We ran r2SCAN meta-GGA on Li2V6O13 in C2/m, no. 12 and found that its maximum spin magnetic moment on a single atom is 1.300 μB.
When Fe4Co5Pt in Cmmm, no. 65 (under uniaxial strain of +1% in the [001] direction, other dimensions fixed) is calculated with DFT-LDA, the net magnetization is 1.92 μB/atom.
When CdIn2SiO6 in I4/m, no. 87 is calculated with HSE06 hybrid DFT, the calculated minimum direct energy gap is 1.755 eV.
We ran DFT-LDA on HgS (mercuric sulfide) in P3121, no. 152 (at 1 gigapascals) and found that its density of electronic states g(E) within roughly 0.2 eV on either side of the Fermi level is 0.391 states/eV per atom.
We ran DFT (PBE) on SnSi2CGe2 in Imm2 (+1.6% uniaxial strain along [010]) and found that its density of electronic states g(E) within roughly 0.2 eV on either side of the Fermi level is 0.014 states/eV per atom, its strain-induced change in total energy is 2.496 meV atom⁻¹ and its uniaxial stress σ (positive in tension) is 2.508 GPa.
We ran DFT (PBEsol) on HfZr2SnS8 in C2/m, no. 12 and found that its calculated E_gap is 0.00 eV.
We ran DFT (PBEsol) on YGdO3 in P3m1, no. 156 (+1% [1-100] uniaxial strain) and found that its volume per atom is 13.6 Å³/atom.
We ran DFT (PBEsol) on SrYIr4C4 in F222, no. 22 and found that its density of electronic states g(E) within roughly 0.2 eV on either side of the Fermi level is 0.437 states/eV per atom.
In experiments on In (I4/mmm), the volume is 25.49 Å³/atom (diffraction). When hcp In in P63/mmc is calculated with optB88-vdW, the volume per atom is 27.7 Å³/atom.
Measurements on ZnS (cubic, F-43m) find a shear modulus of 31.5 GPa. Measurements on ZnS (phase not stated) find a Young's modulus of 75 GPa (polycrystal, CVD). Measurements on ZnS (sphalerite, F-43m) find a Poisson's ratio of 0.29 (CVD material). We ran DFT (PBEsol) on rock-salt ZnS in Fm-3m and found that its isotropic shear modulus μ (Hill approximation) is 52.04 GPa, its E_VRH is 133.2 GPa, its elastic constant C11 is 165.7 GPa, its elastic constant C12 is 68.44 GPa, its elastic constant C44 is 54.46 GPa and its Hill-averaged Poisson ratio is 0.280.
When Sn3Si in P-4m2, no. 115 (-4.5% equibiaxial strain in (100)) is calculated with DFT-LDA, the strain-induced change in total energy is 39.03 meV atom⁻¹ and the average in-plane stress (σ_xx + σ_yy)/2 (tensile > 0) is -4.137 GPa.
When NbAs2 in I4/mmm (on the lattice of NbSi2) is calculated with DFT (PBE), the density of electronic states g(E) within roughly 0.2 eV on either side of the Fermi level is 0.406 states/eV per atom and the average band velocity magnitude at E_F is 8.549 10⁵ m/s.
We ran SCAN on HfGeO4 in I41/a and found that its calculated minimum direct energy gap is 4.544 eV.
We ran LDA (VWN) on AlBN2 in P-6m2 (at 6 GPa) and found that its electron effective mass m* is 0.52 m0.
When an atomically thin sheet of MoWS2Te2 is calculated with DFT-LDA (remark: doubtful: it includes the strain energy of another functional's geometry), the enthalpy of formation is -0.50 eV per atom.
We ran DFT-LDA on MnVS3 in C2/m (remark: doubtful: it includes the strain energy of another functional's geometry) and found that its enthalpy of formation is -0.62 eV per atom.
We ran DFT-LDA on ZrSnS3Se in P3m1, no. 156 and found that its volume per atom is 22.3 Å³/atom.
As measured, unstrained FeVO4 (P-1) has an ordered moment of 4.51 μB (for Fe, the largest of three sites, along the ellipse's major axis, at 2 K, by neutron diffraction). We ran DFT (PBEsol) on CrVO4-type ferric vanadate ([010], [001] shear strain component = +2.25%) and found that its maximum spin magnetic moment on a single atom is 3.850 μB, its strain-induced change in total energy is 1.164 meV atom⁻¹ and its shear stress component is 1.408 GPa.
When GeSc2SeTe3 in Imm2, no. 44 (under uniaxial strain of +3% in the [010] direction, other dimensions fixed) is calculated with DFT-LDA (remark: doubtful), the strain-induced change in total energy is 9.786 meV atom⁻¹.
When KScSn2O6 in Amm2, no. 38 is calculated with r2SCAN meta-GGA, the lattice parameter a is 8.048 Å, the length of lattice vector b is 5.641 Å, the lattice parameter c is 5.851 Å, the crystal density is 5.219 g/cm3, the mean NN distance is 2.094 Å and the minimum first-shell coordination distance d_min of Sc is 2.013 Å.
We ran DFT (PBEsol) on Ge3Si3N8 in Pm, no. 6 (at 4 gigapascals) and found that its lattice parameter a is 7.763 Å, its length of lattice vector b is 2.978 Å, its lattice parameter c is 7.793 Å, its crystal density is 4.393 g/cm3, its mean NN distance is 1.753 Å and its minimum first-shell coordination distance d_min of Ge is 1.803 Å.
When WS2 (tungsten disulphide) in P63/mmc, no. 194 (-1.2% equibiaxial strain in (0001)) is calculated with optB86b-vdW, the minimum optical phonon frequency ω_min at the Γ point (imaginary modes negative) is 26.36 cm-1.
Experiment gives Si0.5Ge0.5 (diamond-type random alloy, Fd-3m) a highest zone-centre phonon of 490 cm⁻¹ (film, 300 K, Raman scattering). When wurtzite SiGe in P63mc, no. 186 (+1.2% [11-20] uniaxial strain) is calculated with DFT-LDA (remark: without LO-TO splitting), the maximum zone-center phonon frequency (no LO-TO splitting) is 412 cm-1.
We ran DFT (PBE) on Pb2ZrSnO6 in I4mm, no. 107 and found that its electron effective mass m* is 0.32 m0.
When Si2CGe in P-6m2, no. 187 (at 8 gigapascals) is calculated with rev-vdW-DF2, the calculated E_gap is 0.00 eV.
When MgSnZn2O4 in P-42m (+1.6% uniaxial strain along [001]) is calculated with DFT (PBE), the volume per atom is 14.1 Å³/atom.
When SnGeO4 in P2/c, no. 13 is calculated with DFT (PBE), the calculated E_gap is 1.21 eV.
We ran optB88-vdW on TaReSe4 in P-6m2, no. 187 (at 1 gigapascals) and found that its density of electronic states g(E) within roughly 0.2 eV on either side of the Fermi level is 0.770 states/eV per atom.
We ran PET-MAD-S 1.6 (machine-learned potential) on GaB3N3Sb in Pmm2, no. 25 (remark: doubtful: it includes the strain energy of another functional's geometry) and found that its enthalpy of formation is 0.16 eV per atom.
We ran DFT (PBE) on Na6CS in R-3m (remark: doubtful: it includes the strain energy of another functional's geometry) and found that its enthalpy of formation is 0.23 eV per atom.
When GeSnO3 in Amm2, no. 38 (at 2.5 gigapascals) is calculated with DFT (PBE), the calculated E_gap is 1.31 eV.
We ran SCAN on LaYLu2O6 in Pm, no. 6 and found that its directionally averaged hole effective mass (harmonic mean) is 1.157 m0.